Calculated properties

Q: What does DFT (PBE) give for diamond cubic silicon (space group Fd-3m)?
A: The cell length a is 5.470 Å.
Experiment gives it a = 5.429 Å (diamond, 298 K).

Task: estimate the DFT-LDA result for tiemannite (mercuric selenide).
Answer: cell length a 6.063 Å
Measurements on it find a = 6.084 Å (zincblende, 298 K).

Task: estimate the DFT (PBEsol) result for blue vitriol (CuSO4·5H2O).
Answer: cell length a 5.899 Å, lattice constant b 5.960 Å, lattice constant c 10.944 Å, interaxial angle alpha 77.89 degrees, lattice angle β 82.21 degrees and angle between the a and b axes 73.64 degrees
Experiment gives it a = 5.968, b = 6.096, c = 10.637 Å (single crystal, 100 K, single-crystal X-ray diffraction, on the paper's own axes).

Task: estimate the BLYP result for Co3O4 (space group Fd-3m).
Answer: cell length a 8.205 Å
As measured, Co3O4 (Fd-3m) has a = 8.09 Å (H1_1 (spinel type), diffraction).

Q: What does r2SCAN+D4 give for wurtzite indium(III) nitride?
A: The cell length a is 3.538 Å and the lattice constant c is 5.705 Å.
When it is measured, a = 3.53, c = 5.69 Å.

Task: estimate the r2SCANh result for tetragonal CoLaGe3 (space group I4mm).
Answer: cell length a 4.330 Å and lattice constant c 9.795 Å
When it is measured, a = 4.35, c = 9.868 Å (diffraction).

Q: What does DFT (PBE) give for tetragonal dinickel boride (space group I4/mcm)?
A: The cell length a is 4.976 Å and the lattice constant c is 4.269 Å.
As measured, it has a = 4.989, c = 4.246 Å (CuAl2 type, X-ray powder diffraction).

Task: estimate the SCAN result for tetragonal CuTlSe2 (space group I-42d).
Answer: cell length a 5.876 Å and lattice constant c 11.792 Å
As measured, it has a = 5.832, c = 11.63 Å (chalcopyrite).

Task: estimate the r2SCAN+D3 result for NbF5 (space group C2/m).
Answer: cell length a 9.453 Å, lattice constant b 14.275 Å, lattice constant c 4.935 Å and lattice angle β 98.21 degrees
Measurements on NbF5 (C2/m) find a = 9.486, b = 14.297, c = 4.989 Å (single crystal, 100 K, single-crystal XRD, on the paper's own axes).

Q: What does revPBE give for trigonal ferrous iodide (space group P-3m1) (remark: it relaxed far from the starting structure)?
A: The cell length a is 4.089 Å and the lattice constant c is 9.472 Å.
Measurements on FeI2 (P-3m1) find a = 4.04, c = 6.75 Å (CdI2 type).

Q: What does HSE06+D3 give for monoclinic EuKPSe4 (space group P21/m)?
A: The cell length a is 6.731 Å, the lattice constant b is 6.897 Å, the lattice constant c is 8.727 Å and the lattice angle β is 108.09 degrees.
In experiments on it, a = 6.847, b = 6.952, c = 9.044 Å (crystal structure refinement, on the paper's own axes).

Task: estimate the r2SCAN+D4 result for rhombohedral zinc germanate (space group R-3).
Answer: cell length a 14.206 Å and lattice constant c 9.497 Å
Experiment gives it a = 14.233, c = 9.526 Å (undoped, XRD Rietveld refinement).

Task: estimate the revPBE result for sodalite-type WAl6Ca4O16 (space group I-43m).
Answer: cell length a 9.524 Å
Experimentally, it has a = 9.29 Å (diffraction).

Task: estimate the SCAN result for orthorhombic BaI2 (space group Pnma).
Answer: cell length a 8.952 Å, lattice constant b 5.342 Å and lattice constant c 10.745 Å
Measurements on it find a = 8.922, b = 5.304, c = 10.695 Å (diffraction, on the paper's own axes).

Q: What does r2SCAN0 give for rock-salt EuS (space group Fm-3m)?
A: The cell length a is 5.977 Å.
In the lab, it shows a = 5.96 Å (NaCl type).

Task: estimate the B3LYP result for trigonal Mg2EuSb2 (space group P-3m1).
Answer: cell length a 4.752 Å and lattice constant c 7.895 Å
Experimentally, it has a = 4.695, c = 7.724 Å (X-ray diffraction).